Computed values

monoclinic MnNiB2P2 (No. 6), (010) in-plane biaxial strain of +2.4% / r²SCAN / magnetic moment: 0.39 μ_B/atom
AlInGa2O6 (R3) / MACE-MPA-0+D3(BJ) (machine-learned potential) (remark: without LO-TO splitting) / ω_max(Γ): 663 1/cm
orthorhombic PtAgCuAl (No. 47), +0.8% uniaxial deformation along [010] / LAK / D(E) averaged from about 0.2 eV below to about 0.2 eV above EF: 0.328 states/eV per atom / mean carrier speed at the Fermi energy: 8.027 10⁵ m/s
monoclinic Ga3AlO6 (No. 8), (010) in-plane biaxial strain of -1% / HSE06@PBE / calculated bandgap energy: 4.61 eV; vs expt.: Al0.5Ga1.5O3 (alloy, monoclinic beta, C2/m): band gap 5.15 eV (film, XPS energy loss onset)
trigonal GaYBN3 (No. 156) / r²SCAN / mean atomic volume: 11.6 A^3/atom
trigonal NbWSSe3 (No. 156) / GGA-PBE / D(E) averaged from about 0.2 eV below to about 0.2 eV above EF: 0.483 states/eV per atom
rhombohedral Cd2Zn3SeTe4 (No. 160) / MACE-MPA-0 (machine-learned potential) / frequency of the lowest Γ-point optical mode (negative values denote imaginary frequencies): 25.28 1/cm
rhombohedral PbSnSb2 (No. 160) / PBE+D3 / mean atomic volume: 41.6 A^3/atom
Sn2GeSiO8 (P3m1) / GGA-PBEsol / mean atomic volume: 23.2 A^3/atom
In2Ga4ScAlSe12 (P1) / GGA-PBEsol / calculated minimum direct band gap: 0.841 eV
orthorhombic V3Mn (No. 65) / GGA-PBEsol / D(E) averaged from about 0.2 eV below to about 0.2 eV above EF: 0.965 states/eV per atom / mean carrier speed at the Fermi energy: 3.697 10⁵ m/s
InAgO (C2/m) / r²SCAN / ΔHf: -0.40 eV atom⁻¹
rhombohedral NiPt (No. 166) / LDA / density: 16.54 g/cm3 / mean NN distance: 2.582 Å / lattice parameter a: 2.664 Å / lattice parameter c: 12.44 Å / average distance from the Ni site to its 12 nearest neighbors: 2.623 Å
monoclinic LaAlNb2O8 (No. 5) / r²SCAN / direction-averaged hole mass mh (harmonic mean): 1.573 m_e
orthorhombic VMo3P4 (No. 25), +2% uniaxial deformation along [001] / GGA-PBE / mean atomic volume: 14.4 A^3/atom
monoclinic Pb6S5Se (No. 12), at a pressure of 1 GPa / r²SCAN / distance from lead to the furthest atom in its first coordination sphere: 3.036 Å / ΔV/V: -1.685 %
MoS2 (moly disulfide), sheet, at the lattice parameters of MoSe2 / GGA-PBEsol / E_vac − E_CBM: 4.79 eV
cubic AgPb (No. 221) / GGA-PBEsol / mean atomic volume: 22.7 A^3/atom
zinc-blende SiGe (F-43m) / PBE+SOC / total-energy difference E − E_Imm2: 6.40 meV/atom
hexagonal V2WMoSe8 (No. 187), at the lattice parameters of V2WMoS8 / GGA-PBE / D(E) averaged from about 0.4 eV below to about 0.4 eV above EF: 0.334 states/eV per atom / electron spin polarization in an energy window around EF: -13.89 % / largest on-site spin moment: 0.897 Bohr magnetons
trigonal InGa2PBi2 (No. 156) / GGA-PBEsol / D(E) averaged from about 0.2 eV below to about 0.2 eV above EF: 0.181 states/eV per atom
cubic Laves phase NaAu2 / GGA-PBEsol / density: 11.68 g/cm3
trigonal Zr4Pb4C5Ge3 (No. 156) / LDA (remark: doubtful: it includes the strain energy of another functional's geometry) / ΔHf: 0.65 eV atom⁻¹
orthorhombic AgInSeS (No. 24) / PET-MAD-S 1.6+D3(BJ) (machine-learned potential) / mean atomic volume: 25.6 A^3/atom